First-principles data

Calculations on CaPd2AsP3 (#44) with BEEF-vdW (remark: without LO-TO splitting) yield a top optical phonon of 479 cm⁻¹.

With r2SCAN+D3(BJ), we obtain for SrZrV2O8 (P-3m1) a volume of 16 Å³ per atom.

Experimentally, RhGa (Pm-3m) has a = 3.01 Å (CsCl type). Calculations on B2 RhGa (#221) with r2SCAN meta-GGA yield a lattice constant a of 3.003 Å, a density of 10.59 g/cm³ and a mean distance to the nearest neighbour of 2.601 Å.

With DSH, we obtain for KCd2AlSe4 (#82) (at 2 GPa) a calculated smallest direct gap of 2.778 eV.

In experiments on TiN (Fm-3m), the volume is 9.49 Å³/atom (diffraction). Calculations on TiN (#194) with MS-B86bl yield a volume of 11 Å³ per atom.

With optB88-vdW, we obtain for La3MoO6 (#148) (remark: not the ground state) a largest spin moment on one atom of 2.353 μB.

With EAM (force field), we obtain for NiPd5 (#189) a volume of 14 Å³ per atom.

With DFT (PBEsol), we obtain for Co3PdNi8 (#12) a bulk modulus of 229 GPa.

Calculations on Mo3Al2Si4 (#5) with r2SCAN meta-GGA yield a calculated band gap of 0.0 eV.

With PET-MAD-S 1.6 (machine-learned potential), we obtain for Cd3HgSSe3 (#6) a bulk modulus of 50 GPa.

With optB86b-vdW, we obtain for I8Br3Cl (P1) (remark: doubtful) a hole mass (harmonic mean over directions) of 0.767 m_e.

Calculations on Ca2AuAg (#123) with rev-vdW-DF2 yield a lowest optical phonon at the zone centre (negative if imaginary) of 44.26 cm⁻¹.

With r2SCAN meta-GGA, we obtain for Ag2Ga2SSe3 (#5) (+0.8% biaxial strain in the (001) plane) a volume of 24 Å³ per atom.

Calculations on YTiPt4Al2 (#187) with PET-OMat-S (machine-learned potential) yield a shear modulus (Hill average) of 43.28 GPa, a Young's modulus (Hill average) of 118.0 GPa, an elastic constant C11 of 230.5 GPa, an elastic constant C12 of 123.5 GPa, an elastic constant C13 of 92.34 GPa and an elastic constant C33 of 221.2 GPa.

Experiment gives unstrained Ga2O3 (C2/m) a volume of 10.44 Å³/atom (273 K, diffraction). Calculations on α-Ga2O3 (R-3c) (+1.5% uniaxial strain along [1-100]) with mBEEF yield a volume of 10 Å³ per atom.

With DFT (PBEsol), we obtain for Cd2Hg2ZnSe5 (#160) (+1.2% biaxial strain in the (10-10) plane) a lowest optical phonon at the zone centre (negative if imaginary) of 20.09 cm⁻¹.